Ge4Sn (space group I-4m2) was studied in GGA-PBE, where its density equals 5.170 g/cm^3, its mean nearest-neighbor separation equals 2.562 Å, its a equals 4.202 Å, its lattice parameter c equals 29.78 Å and its average Sn-site bond length (4 nearest neighbors) equals 2.649 Å.
Within PET-OMat-S (machine-learned potential), ordered Zr0.25Hf0.75Si (space group Pmm2, no. 25) (remark: doubtful: it relaxed to a cell whose proportions differ from the given one's by over 8%) is found to have a lowest ω_opt(Γ) (< 0 if imaginary) of -96.82 cm^-1.
Within PET-OMat-S (machine-learned potential), CaCu5-type Co5La (+0.8% biaxial strain parallel to (11-20)) is found to have an elastic strain energy of 0.266 meV per atom and a mean in-plane normal stress in the tension-positive convention of 0.171 GPa.
Within GGA-PBE, Sn3HfO8 (space group Immm, no. 71) is found to have a cell volume per atom of 12.7 Å3/atom.
Within GGA-PBEsol, LaPb2TaO6 (space group P4/mmm) is found to have a calculated energy band gap of 0.00 eV.
PbSnO3 (space group Amm2) (+2.25% biaxial strain in the (010) plane) was studied in GGA-PBE, where its elastic strain energy equals 9.206 meV per atom and its mean in-plane normal stress in the tension-positive convention equals 4.566 GPa.
ordered Hg0.125Zn0.875Te (space group Pm, no. 6) was studied in r²SCAN, where its cell volume per atom equals 29.4 Å3/atom.
In experiments on BaSi2 (P6/mmm), the volume is 26.87 Å³/atom (diffraction). BaSi2 (space group P6/mmm, no. 191) was studied in PET-OMAD-S (machine-learned potential), where its cell volume per atom equals 24.4 Å3/atom.
Within GGA-PBEsol, Pd2Co3 (space group I4/mmm, no. 139) (spin polarisation off) is found to have a cell volume per atom of 11.8 Å3/atom.
Bi3Al2Ga (space group P3m1, no. 156) (at the lattice parameters of GaAl2Sb3) was studied in GGA-PBEsol, where its mean nearest-neighbor separation equals 2.661 Å and its average Bi-site bond length (4 nearest neighbors) equals 2.663 Å.
Within GGA-PBEsol, GaAlAs2 (space group P3m1) is found to have a formation energy from the elements of -0.37 eV per atom.
Within GGA-PBE, Mg4As2O9 (space group P-3c1) (-3.6% biaxial strain in the (0001) plane) is found to have a strain perpendicular to the (0001) plane of 1.717 %.
Within PET-MAD-S 1.6+D3(BJ) (machine-learned potential), H4InNF4 (space group I4/mcm, no. 140) is found to have a lowest ω_opt(Γ) (< 0 if imaginary) of -448.4 cm^-1.
Within HSE, a free-standing 2D crystal of Pb4S2SeTe (remark: doubtful) is found to have an E_vac − E_VBM of 4.37 eV.
Within LDA, B2 RuAl is found to have a density of states within about 0.2 eV of the Fermi energy of 0.753 states/eV per atom and an average vF of 5.809 10⁵ m/s.
WC-type MoC was studied in LAK, where its cell volume per atom equals 10.6 Å3/atom.
Within GFN1-xTB (tight binding), Pb2SeTe (space group Pm) is found to have a cell volume per atom of 28.3 Å3/atom.
Within r2SCAN+D3(BJ), Sn2MoTaS8 (space group Pmm2, no. 25) (+1% biaxial strain parallel to (010)) is found to have a cell volume per atom of 21.5 Å3/atom.
Within MACE-MPA-0 (machine-learned potential), GaAlIn2S6 (space group R3, no. 146) is found to have a cell volume per atom of 20.3 Å3/atom.
Within GGA-PBEsol, Al3Ga3In2N8 (space group Pm, no. 6) is found to have an effective mass of electrons of 0.18 m₀.
CdAuP3 (space group C2/m) (-3% biaxial strain in the (010) plane) was studied in SevenNet-0 (machine-learned potential), where its elastic strain energy equals 7.392 meV per atom and its mean in-plane normal stress in the tension-positive convention equals -2.016 GPa.
KMoS2 (space group P-1) (+1% uniaxial strain along [100]) was studied in GGA-PBEsol, where its effective mass of electrons equals 0.57 m₀.
MgNa2Se2 (space group Ibam, no. 72) (uniaxial strain ∥ [001]: +2.4%) was studied in PET-OMat-S (machine-learned potential), where its cell volume per atom equals 26.5 Å3/atom.
AgAs (space group P63/mmc, no. 194) was studied in GGA-PBEsol, where its lowest ω_opt(Γ) (< 0 if imaginary) equals 84.20 cm^-1.
Within MACE-MPA-0 (machine-learned potential), Hf2CaSrO6 (space group P4/mmm, no. 123) (remark: without LO-TO splitting) is found to have a highest Γ-point phonon frequency of 825 cm^-1.
ScGe2GaTe5 (space group P3m1, no. 156) was studied in rVV10, where its formation energy from the elements equals -0.41 eV per atom.
Within GGA-PBEsol, Ni2Pd3PtFe2 (space group Amm2, no. 38) (uniaxial strain ∥ [010]: +2.4%) is found to have a magnetic moment of 1.14 μ_B/atom.
Within GGA-PBEsol, TaBaO3 (space group Pm-3m, no. 221) is found to have a calculated energy band gap of 0.00 eV.
Within r²SCAN, InAg (space group C2/m, no. 12) (-3.6% biaxial strain parallel to (001)) is found to have a lowest ω_opt(Γ) (< 0 if imaginary) of 54.70 cm^-1.
SnGe3Se2S2 (space group Pm, no. 6) (ε_biax = +3% in the (001) plane, all other strains zero) was studied in rev-vdW-DF2, where its effective mass of electrons equals 0.30 m₀.
ordered Ta0.5Nb0.5C (space group P-6m2, no. 187) (-0.8% biaxial strain parallel to (0001)) was studied in LDA, where its density of states within about 0.2 eV of the Fermi energy equals 0.768 states/eV per atom, its average vF equals 3.583 10⁵ m/s, its elastic strain energy equals 3.056 meV per atom and its mean in-plane normal stress in the tension-positive convention equals -5.403 GPa.
Within GGA-PBE, Ga16Ni7V6 (space group Fm-3m, no. 225) is found to have a max. atomic spin moment ms of 1.220 μB.